Task: estimate the DFT (LDA) result for Sc<sub>4</sub>AlInN<sub>6</sub> (C2/m).
Answer: hole effective mass (harmonic mean over directions) 0.487 m_e

Q: What does DFT-r2SCAN give for Li<sub>2</sub>TaNbO<sub>6</sub> (R3)?
A: The elastic modulus C<sub>44</sub> is 75.33 GPa, the Voigt-Reuss-Hill Poisson ratio ν<sub>VRH</sub> is 0.238, the polycrystalline P-wave velocity is 6.181 km s⁻¹, the speed of sound (shear waves, polycrystal) is 3.623 km s⁻¹ and the Debye temperature Θ<sub>D</sub> from the average sound velocity is 545.5 K.

Task: estimate the DFT-PBE result for MnCoF<sub>4</sub> (Cmm2) (remark: doubtful).
Answer: computed electronic gap between occupied and empty levels 0.683 eV

Q: What does DFT-PBEsol give for a neutral Zr vacancy in Hf3Zr2N5 (R-3m) (30-atom cell, from the pure elements)?
A: The energy of formation is 3.0 eV.

Q: What does LAK give for Ni4GeSi3 (Amm2)?
A: The computed energy band gap is 0.0 eV.

Q: What does DFT-PBEsol give for the (11-20) surface plane of La<sub>2</sub>Ni<sub>2</sub>I (P-6m2) (6.1 Å film)?
A: The mean nearest-neighbour distance is 2.750 angstrom, the vertical distance between the film's topmost and bottommost nuclei is 4.225 angstrom and the minimum distance between any two atoms is 2.300 angstrom.

Task: estimate the DFT-r2SCAN result for the (100) surface of ZrTiGeSi3 (C2) (8.7 Å film).
Answer: vacuum work function 4.1 eV

Q: What does PET-MAD-S 1.6 (machine-learned potential) give for ordered Hf<sub>0.8</sub>Ti<sub>0.2</sub>C (C2/m)?
A: The formation energy per atom is -1.1 eV atom⁻¹.

Task: estimate the DFT-PBE result for the (11-20) surface plane of Mg<sub>2</sub>Cd<sub>2</sub>Se<sub>3</sub>Te (P3m1) (11.0 Å film).
Answer: surface formation energy 0.3 J/m^2

Q: What does DFT-PBE give for a Cu<sub>Ni</sub> center in PtNiSi<sub>2</sub> (Pmc2<sub>1</sub>) (1 in 8)?
A: The unit cell dimension a is 3.497 angstrom, the unit-cell edge length b is 5.863 angstrom, the c-axis length is 5.411 angstrom, the average distance from the dopant site to its 10 nearest neighbors is 2.580 angstrom and the relative change in volume per atom is 0.730 %.

Q: What does vdW-DF2 give for the (001) surface plane of alpha-Cr (7.0 Å film) (remark: doubtful)?
A: The net magnetic moment μ is 0.7 μB/atom.

Task: estimate the DFT-r2SCAN result for a Zn<sub>Al</sub> center (site 1 of 6) in ordered AlAs<sub>0.5</sub>Sb<sub>0.5</sub> (P3m1) (4.17% Zn).
Answer: computed electronic gap between occupied and empty levels 0.000 eV

Q: What does DFT-r2SCAN give for ordered Mg<sub>0.25</sub>Zn<sub>0.75</sub>O (I222) (under -1.5% of biaxial strain in the (100) plane)?
A: The computed largest gap near E<sub>F</sub> is 1.746 eV and the computed electronic gap between occupied and empty levels is 1.746 eV.
Experiment gives Mg0.25Zn0.75O (alloy, P63mc) a band gap of 3.83 eV (film, optical absorption).

Q: What does PET-MAD-S 1.6 (machine-learned potential) give for the (010) surface plane of Ga<sub>2</sub>AsN (Cm) (5.3 Å film)?
A: The surface formation energy is 0.8 J/m^2.

Task: estimate the PET-OMat-S (machine-learned potential) result for a V<sub>Si</sub> (q = 0) center (site 3 of 4) in TiNbSi<sub>4</sub> (Amm2) (30-atom cell, from the pure elements).
Answer: energy of formation 1.0 eV

Task: estimate the AM05 result for Mg<sub>2</sub>InAl<sub>3</sub>O<sub>8</sub> (Cm).
Answer: computed largest gap near E<sub>F</sub> 2.885 eV and computed electronic gap between occupied and empty levels 2.885 eV

Task: estimate the PBE+D3 result for the (11-20) surface of Ge3Si (R3m) (9.8 Å film, hydrogen-capped).
Answer: computed lowest direct bandgap 1.151 eV

Task: estimate the DFT-r2SCAN result for a (110) film of Cu (about 9 Å thick, with Pd for the outermost Cu).
Answer: computed energy band gap 0.0 eV

Task: estimate the AM05 result for a film with its surfaces parallel to the (10-10) planes of K<sub>2</sub>RhF<sub>6</sub> (about 10 Å thick).
Answer: net magnetic moment μ 0.1 μB/atom

Task: estimate the HSE06@PBE result for the (11-20) surface plane of BeZnSe<sub>2</sub> (P3m1) (7.7 Å film).
Answer: computed energy band gap 3.6 eV

Q: What does MACE-MPA-0+D3(BJ) (machine-learned potential) give for a V<sub>Te</sub> (q = 0) center (site 2 of 3) in Hf<sub>3</sub>ZrSe<sub>5</sub>Te<sub>3</sub> (Pm) (24-atom cell, from the pure elements)?
A: The energy of formation is 2.6 eV.

Task: estimate the AM05 result for ZrWC<sub>2</sub> (P-6m2) (remark: doubtful: it includes the strain energy of another functional's geometry).
Answer: formation energy per atom -0.2 eV atom⁻¹

Q: What does DFT-PBE give for the (100) surface plane of MnP-type NiSi (5.1 Å film)?
A: The vacuum work function is 4.8 eV.
Experimentally, NiSi (Pnma) has a work function of 4.82 eV.

Q: What does optB88-vdW give for a V<sub>Sr</sub> (q = 0) center in BaSrZrGeO<sub>6</sub> (F-43m) (40-atom cell, from the pure elements) (remark: doubtful: it includes the strain energy of another functional's geometry)?
A: The energy of formation is 8.9 eV.

Task: estimate the RPBE result for a film with its surfaces parallel to the (010) planes of CsRbAu<sub>2</sub>Se<sub>2</sub> (about 11 Å thick (on the ordered crystal's own axes), with Ag for the outermost Rb).
Answer: computed lowest direct bandgap 1.107 eV

Task: estimate the DFT-r2SCAN result for a V<sub>P</sub> (q = 0) center (next to 4 Al) in BAl<sub>3</sub>P<sub>2</sub>As<sub>2</sub> (P3m1) (32-atom cell).
Answer: average nearest-neighbor outward relaxation at the defect site -0.149 angstrom and displacement d<sub>max</sub> of the most displaced host atom 0.235 angstrom

Q: What does PBE+D3(BJ) give for a two-dimensional (2D) nanosheet of Bi<sub>2</sub>Te<sub>3</sub> (R-3m) (1 layer)?
A: The energy of cleavage is 0.5 J/m^2.

Q: What does PET-OMat-S (machine-learned potential) give for Mn3ZnS4 (Pm-3m)?
A: The mean atomic volume is 17 Å3/atom.

Task: estimate the r²SCAN+rVV10 result for KPb2 (Fd-3m).
Answer: computed energy band gap 0.0 eV

Task: estimate the PET-OMat-S+D3(BJ) (machine-learned potential) result for Ca2Cd2SbAsI2 (Fmm2).
Answer: formation energy per atom -0.7 eV atom⁻¹

Q: What does DFT-PBEsol give for the (100) surface of cubic GeTe (Fm-3m) (12.0 Å film) (remark: doubtful: the cells may differ in a second way, such as a distortion that only some of them made, so their differences needn't come from the stated change)?
A: The electron affinity χ is 3.8 eV.
When GeTe (R3m) is measured, the electron affinity is 4.2 eV (2e+20 carriers per cm³, from Al-Al2O3-GeTe junction, tunnelling).

Task: estimate the HSE06@PBE result for MoPO5 (P4/n) (remark: doubtful).
Answer: computed largest gap near E<sub>F</sub> 2.367 eV